DFT results

| crystal | space group | case | method | volume per atom [Å^3/atom] | measured |
|---|---|---|---|---|---|
| ScCuPb | P63mc | - | r2SCAN | 20.1 | - |
| yttrium tantalate | P-4m2 | at 5 gigapascals | PBEsol | 11.0 | YTaO4 (P2/c) at ambient pressure: volume = 12.22 Å³/atom (diffraction) |
| SrPdAs | P-6m2 | - | AM05 | 23.1 | - |
| SrPtGe | P213 | - | r2SCAN | 24.3 | - |